Simulation summary

Calculations on Sc2AlN3 in I4/mmm (+3% [110] uniaxial strain) with r²SCAN0 yield a calculated electronic band gap of 2.39 eV.

With r2SCAN, we obtain for WMoIr2Co4 in Amm2 a total magnetic moment per atom of 0.42 μB per atom.

With MACE-MPA-0 (machine-learned potential), we obtain for PbSn3O8 in Cmmm an average volume per atom of 13.1 Å^3/atom.

As measured, unstrained LiH (Fm-3m) has a static permittivity of 13.2 (298 K, 6Li isotope). Calculations on rock salt lithium hydride (-2% [111] uniaxial strain) with LDA yield a static dielectric constant ε0 of 13.9.

Calculations on Na2SnCl6 (sodium chlorostannate) in Fm-3m with optB88-vdW yield an average volume per atom of 26.7 Å^3/atom.

In experiments on SnCu (P63/mmc), the volume is 19.33 Å³/atom (diffraction). With LAK, we obtain for SnCu in R-3m an average volume per atom of 19.6 Å^3/atom.

Calculations on B2AlN3 in Imm2 with SevenNet-l3i5 (machine-learned potential) yield a modulus of rigidity (Hill average) of 166.4 GPa, a VRH Young's modulus of 414.3 GPa, a Voigt-Reuss-Hill Poisson ratio ν_VRH of 0.245, a calculated Vickers hardness (empirical relation) of 25.12 GPa, a longitudinal sound velocity vl (polycrystalline) of 12.04 km/s and a polycrystalline shear wave velocity of 6.993 km/s.

Calculations on a freestanding sheet of NaInI4 (sodium tetraiodoindate) with PBEsol yield an IP of 6.26 eV.

With PET-OMat-S (machine-learned potential), we obtain for YZnSn in Imma an E_f of -0.44 eV atom⁻¹.

With PBEsol, we obtain for Al3PAs2 in Imm2 (remark: without LO-TO splitting) a highest Γ-point phonon frequency of 417 cm⁻¹.

With PBEsol, we obtain for VNbO4 in Cmmm (+3% [010] uniaxial strain) a total magnetic moment per atom of 0.31 μB per atom.

Experimentally, BiVO4 (C2/c) has a bulk modulus of 150 GPa. With PET-OMAD-S (machine-learned potential), we obtain for BiVO4 (bismuth orthovanadate) in Cmmm a bulk elastic modulus of 157 GPa.

Calculations on SnGe2Te3 in I4/mmm with PBEsol yield a mass per unit volume of 6.485 g/cm³, an average nearest-neighbor distance ⟨dNN⟩ of 2.942 angstrom, a unit-cell parameter a of 4.277 angstrom, a c-axis lattice parameter of 18.11 angstrom and an average distance from the Te site to its 6 nearest neighbors of 3.022 angstrom.

Calculations on Zr3Se2S4 in P-1 (biaxial ε∥ = +0.5%, (001) plane) with PBE+D3(BJ) (remark: doubtful) yield an average electron effective mass of 0.52 m_e.

Calculations on Sn2GeSi in P-4m2 (biaxial ε∥ = +0.5%, (001) plane) with GFN1-xTB (tight binding) yield a frequency of the lowest Γ-point optical mode (negative values denote imaginary frequencies) of 20.19 cm⁻¹.

Calculations on TaWMoRu in F-43m (biaxial ε∥ = +2%, (001) plane) with MACE-MPA-0 (machine-learned potential) yield a strain energy of 15.45 meV per atom and an average in-plane stress (σxx + σyy)/2 (tensile > 0) of 7.734 GPa.

In experiments on LaTiO3 (Pm-3m), the volume is 12.05 Å³/atom (diffraction). Calculations on cubic LaTiO3 in Pm-3m with PBEsol yield an average volume per atom of 11.9 Å^3/atom.

With PBEsol, we obtain for NiCoB2 in P21/m (-0.5% [100] uniaxial strain) an average volume per atom of 7.7 Å^3/atom.

With PBEsol, we obtain for GaAlO3 in R32 (R32 order with 88% unlike pairs) an E − E(R3c ordering) of 9.400 meV per atom.

Experiment gives SiC (P3m1) a volume of 10.34 Å³/atom (diffraction). With r2SCAN, we obtain for 10H-carborundum in P3m1 an average volume per atom of 10.3 Å^3/atom.

With PBE0, we obtain for InGaAlN3 in P3m1 a calculated electronic band gap of 2.67 eV.

With SevenNet-l3i5 (machine-learned potential), we obtain for Cs2SnGeBr6 in P4/m (+2.4% biaxial strain parallel to (100), zero out-of-plane strain) (remark: doubtful) a strain energy of 6.059 meV per atom and an average in-plane stress (σxx + σyy)/2 (tensile > 0) of 1.012 GPa.

With PBE+U, we obtain for BaCrNO5 in Cm a total magnetic moment per atom of 0.38 μB per atom.

Experiment gives unstrained Mn2V2O7 (C2/m) a volume of 12.85 Å³/atom (diffraction). With PBE+U, we obtain for β-manganese(II) pyrovanadate (biaxial ε∥ = +2%, (100) plane) an average volume per atom of 13.5 Å^3/atom.

Calculations on InAl2PAs2 in Imm2 (biaxial ε∥ = +1.2%, (010) plane) with PET-MAD-S 1.6 (machine-learned potential) yield a strain energy of 2.975 meV per atom and an average in-plane stress (σxx + σyy)/2 (tensile > 0) of 1.635 GPa.

Calculations on Al2B3Sb5 in R3m with LAK (remark: doubtful: the gap is so narrow that the bands may be crossed or inverted) yield a calculated direct band gap of 0.101 eV.

Calculations on Al4SbAs3 in P-43m (+2.25% biaxial strain parallel to (001), zero out-of-plane strain) with PBE yield a strain energy of 10.33 meV per atom and an average in-plane stress (σxx + σyy)/2 (tensile > 0) of 2.848 GPa.

Calculations on CoNi3Si4 in R3 (+2% biaxial strain parallel to (0001), zero out-of-plane strain) with LDA yield a DOS within ~0.2 eV of EF of 0.365 states/eV per atom.

Calculations on CrNbF6 in I4/mmm (biaxial ε∥ = +1.5%, (001) plane) with PBE+U yield a largest atomic spin magnetic moment of 3.612 μ_B, a strain energy of 5.265 meV per atom and an average in-plane stress (σxx + σyy)/2 (tensile > 0) of 3.082 GPa.

With PET-OMAD-S (machine-learned potential), we obtain for zircon-type lutetium vanadate a frequency of the lowest Γ-point optical mode (negative values denote imaginary frequencies) of 88.95 cm⁻¹.

Calculations on NaLaZr2O6 in Cm with PBEsol yield an E_f of -3.22 eV atom⁻¹.

Calculations on β-Sn in I41/amd (+2% biaxial strain in the (001) plane, other dimensions held) with GFN1-xTB (tight binding) yield a strain energy of 14.04 meV per atom and an average in-plane stress (σxx + σyy)/2 (tensile > 0) of 4.854 GPa.